[DFT (r2SCAN)] GaInO3 (R-3, #148): volume = 11 Å³ per atom [experimental value: GaInO3 (P63/mmc): volume 11.42 Å³/atom (diffraction)]
[HSE06@PBE] PtPdSe2S2 (P21/c), (001) surface, 11.2 Å film: computed smallest direct gap = 0.464 eV
[DFT (r2SCAN)] Ta2NbC3 (P-3m1, #164), substitutional Ti impurity at the Nb site, 1 of 4 replaced: lattice constant a = 3.153 Å, lattice constant c = 7.718 Å, mean distance from the doped site to its 6 nearest neighbours = 2.217 Å, change in volume per atom = -0.756 %
[CHGNet 0.3.0+D3(BJ) (machine-learned potential)] ordered WS1.5Se0.5 (C2/m, #12), atomically thin sheet, 1-layer: cleavage energy = 0.5 J/m²
[PBE+D3(BJ)] MgZn2O3 (P3m1, #156), (11-20) surface, thickness t = 4.9 Å: electron affinity = 3.7 eV
[PW91] niobium phosphide (I41md, #109), (110) surface, thickness t = 4.7 Å: work function = 4.7 eV
[DFT (PBEsol)] Ru2Pt (R32), Ni substituting for Pt, 25% Ni: density of states within about 0.4 eV of the Fermi level = 1.103 states/eV per atom
[LAK] antifluorite sodium sulphide, (111) surface, thickness t = 7.5 Å: electron affinity = 1.4 eV
[DFT (r2SCAN)] 4H-Ge (P63/mmc), (0001) surface, 6.7 Å film, hydrogen-capped: distance between the film's outermost nuclei other than H = 4.002 Å, shortest distance between two atoms other than H = 2.439 Å
[DFT (PBE)] lithium aluminum disulfide (I-42d, #122): volume = 20 Å³ per atom
[DFT (PBEsol)] zinc-blende gallium(III) nitride (F-43m, #216), (110) surface, thickness t = 6.4 Å: computed smallest direct gap = 1.747 eV [experimental value: bulk GaN (zinc blende, F-43m): band gap 3.28 eV (direct)]
[DFT (PBE)] alpha-Al2O3 (R-3c), H substituting for O, 1 in 24: lattice constant a = 4.819 Å, lattice constant c = 13.26 Å, mean distance from the doped site to its 4 nearest neighbours = 1.992 Å, change in volume per atom = 1.006 %
[revPBE] ordered Ge0.5Si2.5N4 (I-4, #82), neutral vacant Si site (site 2 of 2), 28 atoms per supercell, pure elements as reference (remark: doubtful: it includes the strain energy of another functional's geometry): formation energy = 9.3 eV
[DFT (PBE)] RbK2AgCr2O8 (P-3m1): volume = 17 Å³ per atom
[DFT (PBEsol)] Li2HfF6 (P-31m), (10-10) surface, 12.9 Å film: mean distance to the nearest neighbour = 1.967 Å, distance between the film's outermost nuclei = 11.44 Å, shortest distance between two atoms = 1.876 Å
[DFT (PBEsol)] AgCu, (001) thin film, thickness ~9 Å, Ni replacing the outermost Ag atoms (remark: doubtful: the average over energy may be far from the value at the Fermi level itself, and can even change the other way): density of states within about 0.2 eV of the Fermi level = 0.907 states/eV per atom
[DFT (PBEsol)] ordered PbS0.6Te0.4 (R-3m, #166), (11-20) surface, thickness t = 6.5 Å: mean distance to the nearest neighbour = 2.851 Å, distance between the film's outermost nuclei = 4.662 Å, shortest distance between two atoms = 2.653 Å
[PET-MAD-S 1.6+D3(BJ) (machine-learned potential)] BiSb3S3Te3 (Cm, #8), atomically thin sheet, 2L: cleavage energy = 0.3 J/m²
[rev-vdW-DF2] GeBi2Sb2Te7 (P3m1, #156), substitutional S impurity at the Te site (site 5 of 7), 1 of 21 replaced: computed widest gap near the Fermi level = 0.202 eV, computed gap between filled and empty levels = 0.202 eV
[DFT (PBE)] TaAsO5 (Pnma), neutral O vacancy (site 4 of 4), 28-atom cell: mean outward shift of the defect site's first shell of neighbours = 0.021 Å, largest shift of a host atom = 2.581 Å
[DFT-LDA] GeSc2Se2Te2 (Imm2), (010) surface, 8.6 Å film: ionization potential = 5.0 eV
[revPBE+D3(BJ)] In2AlAs3 (Cm, #8), substitutional Pb impurity at the Al site, 1 of 5 replaced (remark: doubtful: it includes the strain energy of another functional's geometry): substitution energy = 1.6 eV
[GFN1-xTB (tight binding)] B3PN2, atomically thin sheet (remark: doubtful: the cell and its end members may not have kept one structure): energy of mixing from BN and BP as such sheets = 220.5 meV/atom
[HSE06@PBE] scheelite-type silver perrhenate: computed band gap = 3.8 eV